In the lab, Li2 S3 Sn1 (C2/c) shows a volume of 18.06 Å³/atom (296 K, diffraction). Calculations on Li2 S3 Sn1 (C2/m, no. 12) with HSEsol yield a cell volume per atom of 18 Å^3/atom.

Calculations on Co1 Cr2 H5 (I4mm, no. 107) with r²SCAN yield a maximum spin polarization of the current over all directions of 0.0 %, a largest altermagnetic band splitting of 0.00 eV, a mean altermagnetic spin-splitting energy ⟨ΔE⟩ of 0.000 eV and an altermagnetic (AM) stabilisation energy ΔE = min(E_non-AM) − min(EAM) of -61.9 meV per magnetic atom.

With r²SCAN, we obtain for Cr1 O5 V2 (Cc, no. 9) a D_calc of 4.83 g/cm³, an energy relative to competing phases of 8 meV atom⁻¹, an E_coh per atom of 5.97 eV per atom and a density of states at the Fermi level of 0.17 per eV per atom.

With HSE, we obtain for Cd1 K2 Pb1 (Cmcm, no. 63) a computed energy gap of 0.2 eV.